Computed values

With DFT-LDA, we obtain for orthorhombic MnFeCo3Pd3 [Pmmm] a cell volume per atom of 12 Å³/atom.

With WC, we obtain for cubic Ni2MnTl [Fm-3m] a cell volume per atom of 14 Å³/atom.

Calculations on a sheet of CaHgCl4 with HSE06@PBE yield an IP of 8.7 eV.

With GGA-PBEsol, we obtain for orthorhombic CuAl4 [Ccce] a density of states N(E) averaged over approximately E_F ± 0.2 eV of 0.347 states/eV per atom.

Calculations on spinel MgRh2O4 (+2% equibiaxial strain in (111)) with HSE06@PBE yield a theoretical smallest direct gap of 2.910 eV.

With HSE, we obtain for wurtzite InP [P63mc] a theoretical smallest direct gap of 1.288 eV. In the lab, InP (P63mc) shows a band gap of 1.42 eV (nanostructure, 300 K, photoluminescence).

With RPBE, we obtain for B20 cobalt monosilicide a lowest zone-center optical phonon frequency (negative if imaginary) of 191.9 cm^-1.

With r²SCAN, we obtain for orthorhombic In2AlPAs2 [Imm2] (+1.5% [010]/[001] shear strain) an electron effective mass of 0.08 m_0.

With GFN1-xTB (tight binding), we obtain for zinc-blende gallium phosphide [F-43m] a cell volume per atom of 23 Å³/atom. As measured, GaP (F-43m) has a volume of 20.24 Å³/atom (diffraction).

Calculations on monoclinic Rb2O6BrCl [Cm] with GGA-PBE yield a theoretical energy band gap of 3.6 eV.

With GGA-PBEsol, we obtain for trigonal Ga3AlN4 [P3m1] a lowest zone-center optical phonon frequency (negative if imaginary) of 107.2 cm^-1, an ε_∞ (isotropic average) of 5.465, a long-wavelength refractive index n_∞ averaged over polarisation directions of 2.338 and a refractive index difference n_e − n_o of 0.036.

Calculations on trigonal HfTiWN3 [P3m1] with DFT-LDA yield a theoretical energy band gap of 0.0 eV.

With GGA-PBE, we obtain for trigonal Cu2ZnSiO4 [P-3m1] a density of states N(E) averaged over approximately E_F ± 0.2 eV of 0.328 states/eV per atom, a spin polarisation near the Fermi level of -26.00 % and a maximum site-projected spin moment of 0.109 μB.

Calculations on TiPtS4 [P3m1] with PBE+D3(BJ) yield a mass density of 5.463 g/cm³, an average distance from each atom to its closest neighbor of 2.403 Å, an a of 3.468 Å, a lattice parameter c of 10.83 Å and a mean Ti-site bond distance (CN = 6) of 2.435 Å.

With MACE-MPA-0 (machine-learned potential), we obtain for hexagonal rhenium trioxide (ReO3) [P6322] an E − E(Pm-3m) of 118.5 meV/atom.

With GGA-PBE, we obtain for trigonal Ga2Cu [P-3m1] a mass density of 7.174 g/cm³, an average distance from each atom to its closest neighbor of 2.582 Å, an a of 2.990 Å, a lattice parameter c of 6.071 Å and a mean Ga-site bond distance (CN = 12) of 2.845 Å.